First-principles data

According to PBE, Ta5WN3 (space group Cm) has a cell volume per atom of 13 Å^3/atom.
At the PBE level, SrLi₂GeS₄ (space group I4̄2m) (-1.6% biaxial strain in the (001) plane) shows an electron effective mass of 0.41 m_0.
According to SevenNet-0 (machine-learned potential), rutile germania (-2% biaxial strain in the (001) plane) has an elastic strain energy of 7.462 meV atom⁻¹ and an average in-plane stress (σxx + σyy)/2 (tensile > 0) of -6.343 GPa.
At the r2SCAN level, Li3Ag3Sn2 (space group Pmm2) (-1.5% biaxial strain in the (001) plane) shows a DOS within ~0.2 eV of EF of 0.260 states/eV per atom.
At the r²SCAN+rVV10 level, a 2D slab of Pt₂Hf₂Se₃S₅ (+0.75% biaxial strain in its plane) shows an IP of 6.0 eV.
According to PET-OMat-S (machine-learned potential), Lu8Te (space group P-62m) (-1% uniaxial strain along [11-20]) has a cell volume per atom of 29 Å^3/atom. Experimentally, unstrained Lu8Te (P-62m) has a volume of 28.74 Å³/atom (diffraction).
According to r2SCAN, Nb2Si3C3Sn2 (space group R3m) has a formation energy of 0.4 eV atom⁻¹.
At the PBEsol level, CuAgPd₂ (space group Fm3̄m) shows a density of 11.08 g/cm^3, a mean NN distance of 2.654 Å, a unit-cell edge length a of 6.130 Å and an average Pd-site bond length (8 nearest neighbors) of 2.654 Å.